Computed values

## MnPd7 (R-3m)
OFR2 results
calculated band gap: 0.00 eV

## Ru2Cu3PtAl6 (P4/mmm)
TPSS results
remark: doubtful: it includes the strain energy of another functional's geometry
formation energy: -0.53 eV/atom

## TiVO3 (R3c)
r2SCAN meta-GGA results
formation energy: -3.02 eV/atom

## K2Cu3Br5 (C2/m)
HSE06 hybrid DFT results
calculated smallest direct gap: 3.113 eV

## Sn (Cmcm), -1.5% biaxial strain in the (001) plane
GFN1-xTB (tight binding) results
volume: 36.7 Å³/atom
experiment: unstrained Sn (I41/amd): volume = 27.05 Å³/atom (diffraction)

## MoPtSe3Te (Cm), at 1.5 GPa
rev-vdW-DF2 results
calculated band gap: 0.00 eV

## 3R-GaSe, +2.4% uniaxial strain along [1-100]
HSE06+D3 results
lattice constant a: 3.822 Å
lattice constant c: 24.30 Å
density: 4.891 g/cm³
mean distance to the nearest neighbour: 2.456 Å
shortest distance from Se to its first shell of neighbours: 2.461 Å
longest distance from Se to its first shell of neighbours: 2.480 Å
experiment: unstrained GaSe (phase not stated): density = 5.03 g/cm³ (298 K); unstrained GaSe (rhombohedral, 12 atoms per hexagonal cell, R3m): a = 3.75, c = 23.91 Å (Se-rich, 52 to 53.5 at.% Se)

## TiAlMo5 (Fmm2), at 6 GPa
r²SCAN+rVV10 results
density of states within about 0.2 eV of the Fermi level: 0.659 states/eV per atom

## CSe2 (P42/mnm)
r²SCAN0 results
calculated band gap: 4.16 eV

## AgCd2AlS4 (I-42m)
r2SCAN meta-GGA results
bulk modulus: 65 GPa

## In4SSeTe4 (Cm)
MS1 results
density of states within about 0.2 eV of the Fermi level: 0.147 states/eV per atom

## Cs2HI (P4/mbm)
HSE06@PBE results
calculated smallest direct gap: 3.928 eV